With r²SCAN+U, we obtain for cobalt(II) chromate (space group Cmcm, orthorhombic) a max. phonon frequency of 1004 1/cm, an ω_LO,max at Γ of 1002 1/cm, an arithmetic mean of the phonon frequencies of 407 1/cm, a θ_D (from mean phonon frequency) of 782 K, a maximum phonon gap of 278 1/cm and a zero-point vibrational energy (ZPVE) of 75.8 meV per atom. Calculations on YF3 (space group P-3c1) with DFT (r2SCAN) yield a wavenumber of the most intense Raman band of 420 1/cm, a percentage contribution of the strongest mode to the total integrated Raman intensity of 24, an absolute Raman scattering efficiency of the strongest line of 13 ×10⁻⁹ per cm per sr, a differential Raman cross section per unit volume summed over all lines of 56 ×10⁻⁹ per cm per sr and an average electronic dielectric constant of 2.65. When YF3 (Pnma) is measured, the electronic permittivity is 2.397 (along b, 295 K, polarized infrared reflectance). With HSE06 + spin-orbit coupling, we obtain for p-type conduction in lanthanum gallium oxide (space group I4/mcm, tetragonal) a thermopower at 900 K for a doping level of 1e+18 cm⁻³ of 870 μV/K, a thermopower at 900 K for a doping level of 1e+19 cm⁻³ of 672 μV/K, a thermopower at 900 K for a doping level of 1e+20 cm⁻³ of 475 μV/K and a thermopower at 900 K for a doping level of 1e+21 cm⁻³ of 286 μV/K. With r²SCAN+U, we obtain for V2MoSiO6 (space group P1, triclinic) (at 600 K) a κ_L along a in a single 100 nm grain of 4.1 W/m·K, a lattice contribution to the thermal conductivity along b within one grain of size 100 nm of 4.2 W/m·K and a lattice thermal conductivity along the c axis within a single 100 nm grain of 4.7 W/m·K.